First-principles data

Formula & Symmetry & Case & lab value & Functional & Remark & Result \\
\hline
BiYO$_3$ & #15 & Zn at the Bi position, site fraction 1/8 & BiYO3 (defective fluorite-type cubic, Fm-3m): smallest direct gap 3.6 eV (film, spectroscopic ellipsometry and optical transmission) & HSE06 hybrid DFT & - & calculated widest gap near the Fermi level 2.662 eV; calculated gap between filled and empty levels 1.484 eV; net spin moment of the cell 1 μB; largest spin moment on one atom 0.330 μB \\
scheelite-type MoSrO$_4$ & #88 & - & - & DD-RSH-CAM & - & calculated widest gap near the Fermi level 7.302 eV; calculated gap between filled and empty levels 7.302 eV \\
Cd2SnO4 & Pbam & Ru substituting for Sn, 1 in 4 & - & HSE06 hybrid DFT & doubtful & calculated widest gap near the Fermi level 1.371 eV \\
FeSi-type RuGe & - & Be at the Ru position, x_Be = 12.5% & undoped RuGe (B20 cubic, P213): band gap 0.15 eV (ceramic, electrical resistivity) & HSE06 hybrid DFT & - & calculated widest gap near the Fermi level 0.378 eV; calculated gap between filled and empty levels 0.378 eV \\
Ga$_2$O$_3$ & #194 & Al at the Ga position (6-fold site), site fraction 1/16 & undoped Ga2O3 (C2/m): band gap 4.7 eV (approximate value) & GGA-PBEsol & - & calculated widest gap near the Fermi level 2.160 eV; calculated gap between filled and empty levels 2.160 eV \\
Pb2SeTe & P4/nmm & - & PbSe0.5Te0.5 (alloy, Fm-3m): band gap 0.3 eV (300 K, optical gap) & HSE06 hybrid DFT & - & calculated widest gap near the Fermi level 0.834 eV; calculated gap between filled and empty levels 0.834 eV \\
SnPt3S2Se6 & - & neutral Se vacancy (site 2 of 6) in a sheet, 36-atom cell & - & r2SCAN meta-GGA & - & calculated widest gap near the Fermi level 0.667 eV; calculated gap between filled and empty levels 0.667 eV \\
wurtzite MgSe & - & - & MgSe (zinc blende, F-43m): band gap 4.05 eV (300 K) & r2SCAN meta-GGA & - & calculated widest gap near the Fermi level 3.352 eV; calculated gap between filled and empty levels 3.352 eV \\
2H-BaNiO3 & P63/mmc & Sr substituting for Ba, 1 in 6 & - & DD-PBE0 & - & calculated widest gap near the Fermi level 3.207 eV; calculated gap between filled and empty levels 3.207 eV \\
SrYCuSeTe2 & Cmcm & Br substituting for Te, 1 in 12 & - & HSE06 hybrid DFT & - & calculated widest gap near the Fermi level 1.343 eV; calculated gap between filled and empty levels 0.000 eV \\
W$_3$La$_2$O$_{12}$ & #15 & Pt at the W position (4-fold site), site fraction 1/6 & - & DD-PBE0 & - & calculated widest gap near the Fermi level 2.888 eV; calculated gap between filled and empty levels 2.888 eV \\
CdK$_2$P$_2$O$_7$ & #15 & - & - & TASK & - & calculated widest gap near the Fermi level 6.365 eV; calculated gap between filled and empty levels 6.365 eV \\
ZnCd$_4$Mg$_2$Se$_7$ & #160 & neutral vacant Se site (site 4 of 7), 42-atom supercell & - & r2SCAN meta-GGA & - & calculated widest gap near the Fermi level 1.406 eV; calculated gap between filled and empty levels 1.406 eV \\
PdCs$_2$H$_2$ & #139 & neutral vacant H site, 25-atom supercell & - & revPBE0 & - & calculated widest gap near the Fermi level 1.802 eV; calculated gap between filled and empty levels 1.802 eV; net spin moment of the cell 1 μB; largest spin moment on one atom 0.183 μB \\
scheelite ZrGeO$_4$ & - & Re at the Ge position, site fraction 1/8 & - & HSE06 hybrid DFT & - & calculated widest gap near the Fermi level 2.676 eV; calculated gap between filled and empty levels 1.726 eV; net spin moment of the cell 1 μB; largest spin moment on one atom 0.526 μB \\
CdCs$_3$Br$_5$ & #140 & Zn at the Cd position, site fraction 1/4 & - & HISS & - & calculated widest gap near the Fermi level 5.018 eV; calculated gap between filled and empty levels 5.018 eV \\
hexagonal GaTe & #194 & S at the Te position, site fraction 1/16 & GaTe (P63/mmc): smallest direct gap 1.45 eV (film, optical transmission) & M08-HX & - & calculated widest gap near the Fermi level 3.029 eV; calculated gap between filled and empty levels 3.029 eV \\
InAl3P3As & C2 & neutral Al vacancy (next to 1 As and 3 P), 48-atom cell & - & vdW-DF-cx & doubtful & calculated widest gap near the Fermi level 0.396 eV \\
Cs2Tl3Br5 & C2/m & - & - & DD-r2SCANH & - & calculated widest gap near the Fermi level 4.944 eV; calculated gap between filled and empty levels 4.944 eV \\
cinnabar-type HgSe & - & Mg at the Hg position, site fraction 1/12 & undoped HgSe (F-43m): band gap 0.0 eV (zero-gap material) & r2SCAN+rVV10 & - & calculated widest gap near the Fermi level 1.006 eV; calculated gap between filled and empty levels 1.006 eV \\
Cu$_3$PS$_4$ & #121 & - & - & GW (G₀W₀@r2SCAN) & - & calculated widest gap near the Fermi level 1.806 eV; calculated gap between filled and empty levels 1.806 eV \\
KCdCO3F & P-6c2 & Cl substituting for O, 1 in 18 & undoped KCdCO3F (P-6m2): optical gap 5.11 eV (powder, diffuse reflectance) & HSE06 hybrid DFT & - & calculated widest gap near the Fermi level 4.189 eV; calculated gap between filled and empty levels 0.000 eV \\
Cu2InGaS4 & I-42m & Ag substituting for Cu, 1 in 8 & - & HSE06 hybrid DFT & - & calculated widest gap near the Fermi level 1.448 eV; calculated gap between filled and empty levels 1.448 eV \\
AsNbO4 & Pc & Cl substituting for O (site 3 of 4), 1 in 16 & - & HSE06 hybrid DFT & - & calculated widest gap near the Fermi level 1.710 eV; calculated gap between filled and empty levels 1.710 eV; net spin moment of the cell 1 μB; largest spin moment on one atom 0.486 μB \\